DFT results

Calculations on cubic Laves phase yttrium dialuminide with PET-OMAD-S (machine-learned potential) (remark: without LO-TO splitting) yield a highest phonon wavenumber at q = 0 (without LO–TO splitting) of 384 1/cm.
With DFT-PBEsol, we obtain for RbS2 (I4/mmm) (remark: without LO-TO splitting) a highest phonon wavenumber at q = 0 (without LO–TO splitting) of 593 1/cm.
With PET-OMAD-S (machine-learned potential), we obtain for ScPd3 (Pm-3m, no. 221) (lattice fixed to that of TiPd3) (remark: without LO-TO splitting) a highest phonon wavenumber at q = 0 (without LO–TO splitting) of 249 1/cm.
Calculations on YTiGa (P4/nmm) with DFT-r2SCAN (remark: without LO-TO splitting) yield a highest phonon wavenumber at q = 0 (without LO–TO splitting) of 251 1/cm.
Calculations on LiF (Fm-3m) with DFT-PBEsol (remark: without LO-TO splitting) yield a highest phonon wavenumber at q = 0 (without LO–TO splitting) of 315 1/cm. In experiments on it, the highest zone-centre phonon is 305.2 cm⁻¹.
With MACE-MPA-0 (machine-learned potential), we obtain for Ti2Cd (I4/mmm) (remark: without LO-TO splitting) a highest phonon wavenumber at q = 0 (without LO–TO splitting) of 265 1/cm.
With DFT-PBEsol, we obtain for B1 lithium chloride ((001) plane strained biaxially by +1.2%) (remark: without LO-TO splitting) a highest phonon wavenumber at q = 0 (without LO–TO splitting) of 230 1/cm. Experiment gives LiCl (Fm-3m) a highest zone-centre phonon of 201 cm⁻¹ (film, far-infrared transmission).
With PET-OMat-S (machine-learned potential), we obtain for LiBePS4 (I-4, no. 82) (remark: without LO-TO splitting) a highest phonon wavenumber at q = 0 (without LO–TO splitting) of 555 1/cm.